AgCu5 (P4/mmm), (110) surface, 7.5 Å film | HSE06 hybrid DFT (remark: doubtful) | density of states within about 0.2 eV of the Fermi level 0.254 states/eV per atom
In4AlN2As3 (R3m) | r2SCAN meta-GGA | density of states within about 0.2 eV of the Fermi level 0.115 states/eV per atom
Au5Ag (P-62m) | r2SCAN+SOC | density of states within about 0.2 eV of the Fermi level 0.293 states/eV per atom
(10-10) FeCo3Ni3 surface (P63/m), 11.3 Å film | DFT (PBEsol) | density of states within about 0.2 eV of the Fermi level 0.940 states/eV per atom | spin polarisation near the Fermi level -64.58 % | largest spin moment on one atom 2.675 μB
Fe2PtPdNi2 (P4/mmm), (110) surface, 5.6 Å film | DFT (PBEsol) | density of states within about 0.2 eV of the Fermi level 1.177 states/eV per atom | largest spin moment on one atom 3.090 μB
Co2B (I4/mcm) | HSE06 hybrid DFT | density of states within about 0.2 eV of the Fermi level 0.223 states/eV per atom | spin polarisation near the Fermi level -17.73 % | largest spin moment on one atom 1.666 μB [experiment: ordered moment 0.764 μB (for Co, saturation magnetization)]
(100) YNi4Sb2 surface (P42/mnm), 3.7 Å film | HSE06 hybrid DFT | density of states within about 0.2 eV of the Fermi level 0.482 states/eV per atom
(100) Sr2Pd4P3 surface (I-4m2), 8.4 Å film | HISS | density of states within about 0.2 eV of the Fermi level 0.361 states/eV per atom
YMnGe, (001)-cut slab, about 14 Å thick (on the ordered crystal's own axes), with La for the outermost Y | LDA (VWN) | density of states within about 0.2 eV of the Fermi level 0.743 states/eV per atom | spin polarisation near the Fermi level -43.70 % | largest spin moment on one atom 1.988 μB
(100) Pt4Cu3Sn surface (I4/mmm), 10.0 Å film | optB88-vdW (remark: doubtful) | density of states within about 0.2 eV of the Fermi level 0.504 states/eV per atom
Pd2Ni6N (Fm-3m), (111) surface, 12.7 Å film | r2SCAN+rVV10 | density of states within about 0.2 eV of the Fermi level 1.245 states/eV per atom
VWGeSi3 (P4mm) | DFT (PBEsol) | density of states within about 0.2 eV of the Fermi level 0.332 states/eV per atom | shear modulus (Hill average) 162.4 GPa | Young's modulus (Hill average) 382.3 GPa | elastic constant C11 325.6 GPa | elastic constant C12 150.0 GPa | elastic constant C13 96.37 GPa
(110) LuPo surface (Fm-3m), 13.0 Å film | DFT (PBEsol) | density of states within about 0.2 eV of the Fermi level 0.850 states/eV per atom
(110) Hf5TiRh4 surface (P4/mmm), 9.2 Å film | r2SCAN+SOC | density of states within about 0.2 eV of the Fermi level 0.654 states/eV per atom
CePtSi (I41md) | r2SCAN meta-GGA | density of states within about 0.2 eV of the Fermi level 1.551 states/eV per atom
Ag7Cu2 (C2/m), (100) surface, 13.0 Å film | BEEF-vdW | density of states within about 0.2 eV of the Fermi level 0.295 states/eV per atom
TaMo6 (R-3), (11-20) surface, 5.9 Å film | DFT (PBEsol) | density of states within about 0.2 eV of the Fermi level 1.196 states/eV per atom
(110) Rh4PtGa5 surface (P4/mmm), 4.1 Å film | HSE06 hybrid DFT (remark: doubtful) | density of states within about 0.2 eV of the Fermi level 0.281 states/eV per atom
(010) Fe2Co2Al7 surface (C2/m), 11.1 Å film | MS1 | density of states within about 0.2 eV of the Fermi level 0.256 states/eV per atom | spin polarisation near the Fermi level 41.66 % | largest spin moment on one atom 1.561 μB
(010) ScHf3Pt2 surface (Pmc21), 8.1 Å film | DFT (PBEsol) | density of states within about 0.2 eV of the Fermi level 1.118 states/eV per atom
(100) AuCu2Zn surface (I-4m2), 7.5 Å film | optB88-vdW | density of states within about 0.2 eV of the Fermi level 0.297 states/eV per atom
SrMg3Cu (P21/m), (110) surface, 8.1 Å film | HSE06 hybrid DFT | density of states within about 0.2 eV of the Fermi level 0.515 states/eV per atom
TiNb (Pm-3m), (110) surface, 4.6 Å film | r2SCAN meta-GGA | density of states within about 0.2 eV of the Fermi level 1.470 states/eV per atom
(100) YOs2Si2 surface (I4/mmm), 8.2 Å film | r2SCAN meta-GGA | density of states within about 0.2 eV of the Fermi level 0.786 states/eV per atom